We ran r2SCAN on AlMn2B2 MAB phase (spin-paired calculation) and found that its atomic volume is 8.8 Å^3/atom. In the lab, AlMn2B2 (Cmmm) shows a volume of 9.35 Å³/atom (diffraction).

We ran r2SCAN on hexagonal InSc3 and found that its atomic volume is 23.1 Å^3/atom. Experiment gives InSc3 (P63/mmc) a volume of 23.13 Å³/atom (diffraction).

When Rh2Sm2Li (Immm) is calculated with r2SCAN, the atomic volume is 20.4 Å^3/atom.

We ran r2SCAN on HgDy4S2 (Cmcm) and found that its atomic volume is 24.4 Å^3/atom.

When TiRhAs (Pnma) is calculated with r2SCAN+rVV10, the atomic volume is 14.8 Å^3/atom. In the lab, it shows a volume of 14.88 Å³/atom (diffraction).

When Bi2Pt2O7 (Fd-3m) is calculated with r2SCAN, the atomic volume is 12.9 Å^3/atom. In experiments on it, the volume is 12.68 Å³/atom (diffraction).

When rock-salt YN is calculated with r2SCAN+rVV10, the atomic volume is 14.6 Å^3/atom. When it is measured, the volume is 14.50 Å³/atom (diffraction).

When SrCu3Sn4O12 (Im-3) is calculated with r2SCAN+U, the atomic volume is 11.4 Å^3/atom.

We ran r2SCAN on In2Sc3Te6 (C2/m) and found that its atomic volume is 31.5 Å^3/atom.

When HfBa2O4 (I4/mmm) is calculated with r2SCAN, the atomic volume is 16.7 Å^3/atom.

When YPd2B (P6222) is calculated with r2SCAN, the atomic volume is 16.2 Å^3/atom.

When Al3Ti10Sb3 (Fmm2) is calculated with r2SCAN, the atomic volume is 17.5 Å^3/atom.

We ran r2SCAN+U on VMnO4 (Imma) and found that its atomic volume is 10.6 Å^3/atom.

When Sn6Zn3Ca2 (Cmcm) is calculated with r2SCAN, the atomic volume is 24.6 Å^3/atom.

We ran HSE06 on AlMgLa3BaO8 (Pmc2_1) and found that its atomic volume is 13.6 Å^3/atom.

We ran r2SCAN on Ga2TaHf3 (Fmm2) and found that its atomic volume is 18.7 Å^3/atom.

We ran r2SCAN on alpha-Co2Si and found that its atomic volume is 10.4 Å^3/atom. Measurements on it find a volume of 10.89 Å³/atom (diffraction).

We ran PBEsol on TiZrCuS4 (Imma) and found that its atomic volume is 18.3 Å^3/atom.

We ran r2SCAN on AlSb2Se2Cl4 (P-1) and found that its atomic volume is 30.9 Å^3/atom.

When Ga4Sb3P (P-43m) is calculated with r2SCAN+rVV10, the atomic volume is 26.1 Å^3/atom.

When OsGe (P2_13) is calculated with r2SCAN, the atomic volume is 14.7 Å^3/atom.

We ran r2SCAN on HoAs (Fm-3m) and found that its atomic volume is 24.1 Å^3/atom. Experiment gives HoAs (Fm-3m) a volume of 24.00 Å³/atom (diffraction).

When Al2Mn3Ge (Pmmm) is calculated with r2SCAN, the atomic volume is 14.0 Å^3/atom.

We ran r2SCAN on RuMg2NdO6 (Pc) and found that its atomic volume is 11.2 Å^3/atom.